Ag7Ga (space group Fmmm, no. 69) | DFT (LDA) | volume: 16 Å^3/atom
TiSiGe (space group P2/c, no. 13) | DFT-PBEsol | volume: 15 Å^3/atom
WMoNi2 (space group P4/mmm, no. 123) | DFT-r2SCAN | volume: 13 Å^3/atom
CsRbCu2F6 (space group I422, no. 97), pressure: 4 GPa | DFT-r2SCAN | volume: 14 Å^3/atom
C4H9PO4Se (space group Pc, no. 7) | HSE06+D3 | volume: 11 Å^3/atom
ZrSnTe4 (space group Cmc21, no. 36) | r2SCAN+rVV10 | volume: 32 Å^3/atom
rutile GeO2 (space group P42/mnm) | DFT-HSE06 | volume: 9 Å^3/atom; vs measured: volume 9.22 Å³/atom (diffraction)
Cu2GeSe3 (space group Cc), +0.5% uniaxial strain along [100] | DFT-PBEsol | volume: 21 Å^3/atom; vs measured: unstrained Cu2GeSe3 (Cc): volume 21.48 Å³/atom (293 K, diffraction)
Pt2NbGe2 (space group I4/mmm, no. 139) | PET-OMat-S (machine-learned potential) | volume: 17 Å^3/atom
Ag2ZnSiO4 (space group Pc, no. 7), (010) in-plane biaxial strain of +0.5% | PET-OMAD-S (machine-learned potential) | volume: 13 Å^3/atom; vs measured: unstrained Ag2ZnSiO4 (Pc): volume 12.98 Å³/atom (diffraction)
ScPd (space group Cmmm) | OFR2 | volume: 18 Å^3/atom; vs measured: ScPd (Pm-3m): volume 17.69 Å³/atom (diffraction)
PbHg3Te4 (space group R3m) | DFT-HSE06 | volume: 38 Å^3/atom